magnesium tin oxide MgSn<sub>2</sub>O<sub>3</sub> (P2<sub>1</sub>/m, No. 11) / SevenNet-l3i5 (machine-learned potential) / volume 19.5 Å³/atom
Pb4SSeTe2 (Pm) / rev-vdW-DF2 / volume 31.7 Å³/atom
PdPtAsI (P3m1) / PBEsol (remark: doubtful) / mean Fermi velocity 3.295 10⁵ m/s
AlBN<sub>2</sub> (Pmc2<sub>1</sub>, No. 26), +3% uniaxial strain along [100] / PBEsol (remark: doubtful) / hole mass (harmonic mean over directions) 1.117 m_e
wurtzite HgTe / PET-MAD-S 1.6+D3(BJ) (machine-learned potential) (remark: without LO-TO splitting) / highest zone-center phonon 144 cm-1 [experimental value: HgTe (zinc blende, F-43m): highest zone-centre phonon = 116 cm⁻¹ (film, 1.5 K, resonant Raman scattering)]
lead copper cadmium oxide Pb<sub>2</sub>CuCdO<sub>4</sub> (P4/mmm, No. 123), at 3 GPa / MACE-MPA-0 (machine-learned potential) / volume 16.3 Å³/atom
sodium lanthanum sulfide NaLaS<sub>2</sub> (R-3m, No. 166) / PBEsol / hole mass (harmonic mean over directions) 1.457 m_e
AlB3N4 (Imm2) / r2SCAN+D3(BJ) / volume 10.3 Å³/atom
HfSn2SiO8 (Pmmm), +1% biaxial strain in the (001) plane / r2SCAN / lattice constant a 3.115 Å / lattice constant b 6.630 Å / lattice constant c 6.621 Å / density 6.946 g/cm³ / mean distance to the nearest neighbour 1.966 Å / shortest distance from Hf to its first shell of neighbours 2.023 Å
In4Ga2PAs5 (P3m1), at 3 GPa / MACE-MPA-0 (machine-learned potential) / volume 25.9 Å³/atom
B1 CTi, +2% uniaxial strain along [001] / GFN1-xTB (tight binding) / volume 9.9 Å³/atom [experimental value: unstrained CTi (Fm-3m): volume = 10.13 Å³/atom (diffraction)]
BInN<sub>2</sub> (R3m, No. 160) / HSE03 / theoretical smallest direct gap 1.689 eV
niobium tungsten molybdenum carbide NbW<sub>2</sub>Mo<sub>3</sub>C<sub>6</sub> (P3m1, No. 156) / r2SCAN / density of states within about 0.4 eV of the Fermi level 0.268 states/eV per atom
FeC2N2S2 (P-1) / rVV10 / formation energy 0.06 eV/atom
As<sub>2</sub>Ga<sub>3</sub>InP<sub>2</sub> (Pmm2, No. 25), +1% biaxial strain in the (001) plane / PBEsol / electron effective mass 0.04 m_e
intermetallic AgCu<sub>2</sub>Sn (Pmmn, No. 59) / PBEsol / theoretical band gap 0.00 eV
HfO2 (P42/nmc) / PBE / volume 11.3 Å³/atom [experimental value: HfO2 (P21/c): volume = 11.53 Å³/atom (diffraction)]
1:2 ordered perovskite Ba<sub>3</sub>MgNb<sub>2</sub>O<sub>9</sub> / r2SCAN / volume 13.7 Å³/atom [experimental value: volume = 13.64 Å³/atom (diffraction)]
lanthanum scandium aluminum oxide La<sub>2</sub>ScAlO<sub>6</sub> (I4/m, No. 87), at 4 GPa / r2SCAN / theoretical smallest direct gap 3.994 eV
lithium bismuth oxide LiBiO<sub>3</sub> (R-3c, No. 167) / MACE-MPA-0+D3(BJ) (machine-learned potential) / volume 12.2 Å³/atom
NbC (F-43m), +1.5% uniaxial strain along [111] / r2SCAN / volume 14.4 Å³/atom [experimental value: unstrained NbC (Fm-3m): volume = 11.16 Å³/atom (diffraction)]
intermetallic AuCu<sub>4</sub>In<sub>3</sub> (P-6m2, No. 187), at 5 GPa / PBEsol (remark: doubtful) / density of states within about 0.2 eV of the Fermi level 0.372 states/eV per atom
TiNi3GeSi3 (Pm) / MACE-MPA-0 (machine-learned potential) / volume 13.4 Å³/atom
KMgAs (P4/nmm), -1.5% biaxial strain in the (100) plane / PBE / volume 26.8 Å³/atom
GeMg<sub>2</sub>O<sub>6</sub>Si (Cm, No. 8) / PBE / lattice constant a 11.03 Å / lattice constant b 2.911 Å / lattice constant c 6.437 Å / density 4.090 g/cm³ / mean distance to the nearest neighbour 1.829 Å / β of the conventional cell 105.5 °
Bi<sub>6</sub>SSe<sub>4</sub>Te<sub>4</sub>, atomically thin sheet / PBEsol (remark: doubtful) / ionization potential 5.72 eV
GeSc<sub>4</sub>SnTe<sub>8</sub> (C222, No. 21), +2% biaxial strain in the (001) plane / PBE / volume 31.0 Å³/atom
CHfNTi (R3m, No. 160) / PET-OMat-S (machine-learned potential) / volume 11.1 Å³/atom
InAlPBi (Pm) / PBE (remark: doubtful: it includes the strain energy of another functional's geometry) / formation energy -0.08 eV/atom
CNTiZr (P4/mmm, No. 123) / r2SCAN (remark: without LO-TO splitting) / highest zone-center phonon 597 cm-1
BiSbTe<sub>3</sub>, atomically thin sheet / LDA / lowest optical phonon at the zone centre (negative if imaginary) 45.61 cm⁻¹
Ba<sub>2</sub>CsI<sub>2</sub>P (P-6m2, No. 187), +3.38% shear strain between [0001] and [11-20] / LDA / mean distance to the nearest neighbour 3.354 Å / shortest distance from P to its first shell of neighbours 3.137 Å / longest distance from P to its first shell of neighbours 3.188 Å